| Compound | Symmetry | Method | Calculated band gap [eV] | observed |
|---|---|---|---|---|
| La2SnO | Cmcm | HSE06 | 0.00 | - |
| BaPb(BO3)2 | R-3 | r2SCANh | 3.48 | - |
| Li5TaO5 | C2/m | r2SCANh | 5.22 | - |
| CdI2-type SiS2 | - | HSE06+D3 | 2.23 | - |
| Si2ON2 | Cmc21 | GW (G0W0@r2SCAN) | 7.60 | - |
| ilmenite CdTiO3 | R-3 | r2SCANh | 4.42 | CdTiO3 (R-3): band gap 4.0 eV (film, 151.04 nm, UV-Vis transmission) |
| Ga2AlAsTe3 | Cm | HSE06 | 1.38 | - |
| Ba2GeO4 | I4/mmm | r2SCAN0 | 5.53 | - |